Simulation summary

Within DFT (r2SCAN), a neutral Ca-site vacancy (V_Ca) (next to 3 Al and 4 Si) in Ca4Al3Si (Pmm2) (32-atom simulation cell) is found to have a density of states within about 0.4 eV of the Fermi level of 0.569 states/eV per atom. Within hybrid DFT (HSE06), neutral interstitial Pt (Pt_i) in HfPtSi (P21/m) (36-atom simulation cell) is found to have a density of states within about 0.4 eV of the Fermi level of 0.238 states/eV per atom. Within DFT (LDA), Fe2PdNi (I4/mmm) is found to have a density of states within about 0.2 eV of the Fermi level of 0.666 states/eV per atom, a mean Fermi velocity of 4.155 10⁵ m/s, a spin polarisation near the Fermi level of -40.28 % and a largest spin moment on one atom of 2.646 μB. A (0001)-oriented surface of Sc3Rh2 (P-3m1) (11.0 Å thick film) was studied in DFT (r2SCAN), where its surface energy equals 1.03 J/m2. Neutral interstitial In (In_i) in Sc2RhIn8 (P4/mmm) (vs. pure elements, 33 atoms/cell) was studied in DFT (r2SCAN), where its formation energy equals 2.29 eV. Within hybrid DFT (HSE06), a (100)-oriented surface of TbRh2Ge2 (I4/mmm) (6.1 Å thick film) is found to have a density of states within about 0.2 eV of the Fermi level of 0.378 states/eV per atom, a spin polarisation near the Fermi level of 17.18 % and a largest spin moment on one atom of 6.141 μB. Within vdW-DF2, MnAg4Au4Cu2 (Cm) (remark: doubtful: it includes the strain energy of another functional's geometry) is found to have a formation energy of 0.18 eV/atom. A (110)-oriented surface of TiVO4 (Pmc21) (10.4 Å thick film) was studied in DFT (PBEsol), where its density of states within about 0.2 eV of the Fermi level equals 0.217 states/eV per atom, its spin polarisation near the Fermi level equals 93.49 % and its largest spin moment on one atom equals 0.839 μB. Within DFT (PBEsol), Fe2Ni12AlGa (I4/mmm) is found to have a volume of 10.8 Å³/atom. Within MACE-MPA-0 (machine-learned potential), a (11-20)-oriented surface of Ir3Ni (P-6m2) (8.1 Å thick film) is found to have a surface energy of 2.62 J/m2. Within DFT (r2SCAN), a (0001)-oriented surface of hexagonal UPt3 (5.0 Å thick film) is found to have a net magnetic moment of 0.47 μB/atom. Cu substituting for Au (Cu_Au) in WPt6Au (P4/mmm) (1 out of 4) was studied in SevenNet-0 (machine-learned potential), where its substitution energy equals -0.43 eV. Within DFT (PBEsol), Pt substituting for Ag (Pt_Ag) in silver aluminum telluride (I-42d) (1 out of 8) (remark: doubtful: the moment doesn't fit the electron count, so bands are partly filled on this k-mesh) is found to have a net spin moment of the cell of 0.766 μB and a largest spin moment on one atom of 0.265 μB. A (001)-oriented surface of La3Co (Pnma) (6.5 Å thick film) was studied in DFT (PBEsol), where its theoretical band gap equals 0.00 eV. When bulk La3Co (Pnma) is measured, the band gap is 0 eV (a metal, no gap). Within PET-OMat-S (machine-learned potential), Hg3Zn3Se3STe2 (Cm) is found to have a bulk modulus of 44 GPa. Pd3Ge4 (R-3m) was studied in DFT (LDA), where its density of states within about 0.2 eV of the Fermi level equals 0.390 states/eV per atom. Within r2SCAN+rVV10, Se substituting for Ga (Se_Ga) (site 1 of 2) in hexagonal gallium(III) sulfide (P61) (1 out of 12) is found to have a net spin moment of the cell of 1 μB and a largest spin moment on one atom of 0.233 μB. Ru substituting for Si (Ru_Si) in zinc blende SiGe (1 out of 16) was studied in DFT (r2SCAN), where its substitution energy equals 1.36 eV. Within r2SCAN+D3(BJ), a 2D sheet of SnSSe (C2/c) (1 ML) is found to have an ionization energy of 6.62 eV. A neutral Te vacancy (next to 3 Cd and 1 Hg) in Cd5HgSe4Te2 (Cm) (36-atom cell, from the pure elements) was studied in PET-OMAD-S (machine-learned potential), where its formation energy equals 1.73 eV. Within r2SCAN+SOC, a (010)-oriented surface of Hf2ZrIrAu2Al3 (Amm2) (17.5 Å thick film) is found to have a work function of 3.70 eV. Within DFT (PBEsol), IrRh5Pt4 (P4/mmm) is found to have a density of states within about 0.4 eV of the Fermi level of 1.463 states/eV per atom. Within PBEsol+DMFT, RhCo3 (P63/mmc) is found to have a largest lasting moment of a d shell in the paramagnet of 0.723 μB, a largest instantaneous moment of a d shell of 1.630 μB and a mass enhancement of the quasiparticles of 1.995. Within DFT (PBEsol), Ag8Sb (I4/mmm) is found to have a density of states within about 0.2 eV of the Fermi level of 0.277 states/eV per atom.